DFT results

* Sc₂GeTe (space group P3̄m1): PBEsol density of states within about 0.4 eV of the Fermi level 0.645 states/eV per atom, energy relative to the P63/mmc order 139.8 meV/atom
* Ti5FeZn4 (space group P4/mmm): LDA volume 14 Å³/atom
* potassium gadolinium telluride (KGdTe₂) (space group R3̄m), +1.5% [11̄00] uniaxial strain: PBEsol theoretical band gap 0.7 eV
* intermetallic Mg₆Pd₂AlGa (space group Pmm2): HSE06 density of states within about 0.2 eV of the Fermi level 0.302 states/eV per atom
* copper mercury thallium telluride (CuHgTlTe₃) (space group Cm): TASK theoretical band gap 0.0 eV
* cobalt monoboride (CoB) (space group P6̄m2): PET-OMat-S (machine-learned potential) volume 8 Å³/atom; vs observed: CoB (Pnma): volume 7.86 Å³/atom (diffraction)
* manganese disulfide (MnS₂) (space group P6₃mc), ferromagnetic alignment: MS-PBEl net moment 1.0 μB/atom
* HfZrNi2Ge2 (space group Pmn21): SevenNet-0 (machine-learned potential) energy of formation -0.8 eV/atom
* barium magnesium uranium oxide (Ba₂MgUO₆) (space group Fm3̄m), +2% equibiaxial strain in (111): PBEsol+D4 mean electronic relative permittivity 4.373, long-wavelength refractive index (mean over directions) 2.091, birefringence (extraordinary less ordinary index) -0.008
* SnTe2 (space group R-3m): r²SCAN+D3(BJ) elastic constant C13 19.73 GPa, elastic constant C33 31.62 GPa, elastic constant C44 6.99 GPa, Poisson's ratio (Hill average) 0.330
* tungsten tantalum silicide (W₃TaSi₈) (space group Cmmm): rev-vdW-DF2 density of states within about 0.4 eV of the Fermi level 0.205 states/eV per atom
* intermetallic Y₄FeRuCo₂ (space group Pm), +1.5% biaxial strain in (010), no Poisson relaxation: HSE06 (remark: doubtful: the cell isn't fully relaxed) density of states within about 0.2 eV of the Fermi level 0.644 states/eV per atom, spin polarisation near the Fermi level -16.13 %, largest spin moment on one atom 3.080 μB, energy relative to the unstrained cell -0.700 meV/atom, mean in-plane stress, positive in tension 1.291 GPa
* Y4In2O (space group P21/m), -2% biaxial strain in the (001) plane: r2SCAN lattice constant a 6.235 Å, lattice constant b 6.720 Å, lattice constant c 9.093 Å, density 5.531 g/cm³, mean distance to the nearest neighbour 2.466 Å, shortest distance from Y to its first shell of neighbours 2.197 Å
* Ag2SnBiTe4 (space group P2/m): WC density of states within about 0.4 eV of the Fermi level 0.320 states/eV per atom
* tantalum platinum selenide (TaPtSe₄) (space group P3̄m1), P3̄m1 atomic arrangement with 50% mixed pairs: r²SCAN+D3(BJ) density 8.495 g/cm³, mean distance to the nearest neighbour 2.553 Å, lattice constant a 7.247 Å, lattice constant c 11.89 Å
* Cu2InGaO4 (space group P-6m2): r²SCAN+D3(BJ)-ATM (remark: without LO-TO splitting) top optical phonon 747 cm-1
* Na2ThP2 (space group P-3m1): HSEsol (remark: doubtful) hole mass (harmonic mean over directions) 0.936 m_e
* magnesium cadmium zinc sulfide (MgCdZn₄S₆) (space group P3m1): PBEsol bulk modulus 70 GPa
* WVSTe₃ (space group P3m1), at the lattice parameters of WMoSTe₃: vdW-DF-cx theoretical band gap 0.0 eV
* rhodium (Rh) (space group Cmcm): PBEsol volume 14 Å³/atom; vs observed: Rh (Fm-3m): volume 13.75 Å³/atom (diffraction)
* Na2BiFeO4 (space group P2/m): r2SCAN (remark: doubtful) hole mass (harmonic mean over directions) 0.853 m_e
* platinum cobalt germanide (Pt₃CoGe₄) (space group Pm): PET-OMat-S (machine-learned potential) volume 16 Å³/atom
* intermetallic Ti₆IrPt (space group Pm3̄): PBEsol volume 15 Å³/atom
* monoclinic silver carbonate: HSE06 theoretical band gap 1.9 eV; vs observed: band gap 2.5 eV (monoclinic)
* BaPbTa2O6 (space group P4/mmm), -1% biaxial strain in the (001) plane: PBEsol density of states within about 0.2 eV of the Fermi level 0.327 states/eV per atom, energy relative to the unstrained cell 3.928 meV/atom, mean in-plane stress, positive in tension -4.610 GPa
* intermetallic Fe₃Pd₂Ni (space group Imma), +0.8% equibiaxial strain in (001): PBEsol lattice constant a 3.683 Å, lattice constant b 7.420 Å, lattice constant c 10.98 Å, density 9.719 g/cm³, mean distance to the nearest neighbour 2.531 Å, shortest distance from Fe to its first shell of neighbours 2.485 Å
* LaCN2Cl (space group P21/m), -2.4% biaxial strain in the (001) plane: PBEsol static permittivity 13
* AgCdCO3H (space group P-6m2): SevenNet-0+D3(BJ) (machine-learned potential) energy of formation -0.7 eV/atom
* C₅₀H₅₆F₄N₄S₂ (space group P1̄): r²SCAN+D3(BJ) (remark: doubtful) hole mass (harmonic mean over directions) 4.022 m_e
* intermetallic TaMnGa (space group I4mm): PBEsol energy of formation -0.1 eV/atom
* lithium barium bismuth oxide (LiBa₄Bi₃O₁₂) (space group Im3̄m), +1% [111] uniaxial strain: B3PW91 theoretical band gap 2.3 eV
* titanium tantalum molybdenum germanide (Ti₂TaMoGe₂) (space group Pmc2₁): PET-OMat-S (machine-learned potential) energy of formation -0.5 eV/atom